Simulation summary

Compound & Symmetry & System & experiment & Theory & Volume [Å³ per atom] \\
\hline
ZrTe & P-6m2 & -1.2% uniaxial strain along [0001] & unstrained ZrTe (P-6m2): volume = 23.68 Å³/atom (diffraction) & r2SCAN+SOC & 24.2 \\
Pt$_{2}$Si & I4/mmm & - & volume = 15.49 Å³/atom (diffraction) & DFT (r2SCAN) & 15.4 \\
Cu$_{2}$LiP$_{2}$ & I4/mmm & - & volume = 14.43 Å³/atom (diffraction) & DFT (r2SCAN) & 14.1 \\
L10 CuAu & - & at 9 GPa & CuAu (P4/mmm) at ambient pressure: volume = 14.39 Å³/atom (diffraction) & PET-OMAD-S (machine-learned potential) & 13.5 \\
IrNb & Pmma & - & IrNb (P4/mmm): volume = 15.66 Å³/atom (diffraction) & DFT-PBEsol & 15.6 \\
nickeline (NiAs) & P6$_{3}$/mmc & at 10 GPa & NiAs (P63/mmc) at ambient pressure: volume = 14.07 Å³/atom (diffraction) & DFT-PBEsol & 13.1 \\
Rb & Im-3m & - & volume = 88.56 Å³/atom (90 K, diffraction) & PBEsol+D3(BJ) & 78.8 \\
layered RhLiO$_{2}$ & R-3m & +1.6% uniaxial strain along [11-20] & - & DFT-PBEsol & 9.4 \\
Ti$_{3}$ZrN$_{4}$ & Pm-3m & - & - & PET-OMAD-S (machine-learned potential) & 10.0 \\
SiC & P3m1 & +1.5% biaxial strain in the (0001) plane & unstrained SiC (R3m): volume = 10.36 Å³/atom (diffraction) & r2SCAN+D4 & 11.0 \\
Heusler GaRu$_{2}$Ta & Fm-3m & - & - & DFT (LDA) & 14.1 \\
rhombohedral Bi & R-3m & - & volume = 35.07 Å³/atom (78 K, diffraction) & DFT (LDA) & 33.4 \\